DFT results

Calculations on Co<sub>3</sub>O<sub>4</sub> [#227] with r2SCAN+rVV10 yield a cohesive energy of 5.18 eV/atom. In the lab, Co3O4 (Fd-3m) shows a cohesive energy of 4.6535 eV per atom (cubic, 0 K).

Calculations on spinel-type K<sub>2</sub>Zn(CN)<sub>4</sub> with r2SCAN+rVV10 yield an elastic stiffness constant C<sub>33</sub> of 27.8 GPa, an elastic stiffness constant C<sub>44</sub> of 3.0 GPa and an elastic stiffness constant C<sub>66</sub> of 3.0 GPa.

Calculations on chalcopyrite CuGaS<sub>2</sub> [#122] with r2SCAN+D4 yield an ε(0) of 9.6. In the lab, CuGaS2 (I-42d) shows a static permittivity of 7.6.

With HSE06 hybrid DFT, we obtain for NbN [#225] a V/N of 10.5 Å3/atom. Experiment gives it a volume of 10.47 Å³/atom (diffraction).

Calculations on Cd<sub>4</sub>As<sub>2</sub>Br<sub>3</sub> [#205] with BEEF-vdW yield a V/N of 31.0 Å3/atom. In experiments on Cd4As2Br3 (Pa-3), the volume is 27.95 Å³/atom (150 K, diffraction).

Calculations on KYbSiS<sub>4</sub> [#4] with vdW-DF3-opt2 yield a V/N of 23.7 Å3/atom. Experiment gives it a volume of 24.10 Å³/atom (298 K, diffraction).

Calculations on SrFe12O19 [P63/mmc] with PBE+U yield a V/N of 11.2 Å3/atom. Experimentally, it has a volume of 10.81 Å³/atom (293 K, diffraction).

Calculations on CsBi<sub>4</sub>Te<sub>6</sub> [#12] with rev-vdW-DF2 yield an enthalpy of formation of -0.37 eV/atom.